Benchmark for LaZnPO (P4/nmm)

Lattice constant c: calculated: r2SCAN 8.932 Å; PBE 8.952 Å; HSE06 8.954 Å | measured: 8.91 Å
Band gap: calculated: HSEsol+SOC 1.37 eV; HSE06 1.43 eV; GW (G₀W₀@PBE) 1.44 eV; LAK 1.26 eV; r2SCAN+D3(BJ) 0.96 eV; r2SCAN 0.91 eV; HSE06, with r2SCAN's spin-orbit correction 1.45 eV; PBE 0.64 eV; LDA 0.48 eV; GW (G₀W₀@r2SCAN) 1.67 eV; AM05 0.61 eV; GW (G₀W₀@PBEsol) 1.45 eV; PBEsol 0.49 eV; an optimally tuned hybrid with spin-orbit coupling 1.46 eV | measured: 1.5 eV (approximate)
Lattice constant a: calculated: r2SCAN 4.027 Å; HSE06 4.033 Å; PBE 4.045 Å | measured: 4.04 Å (powder)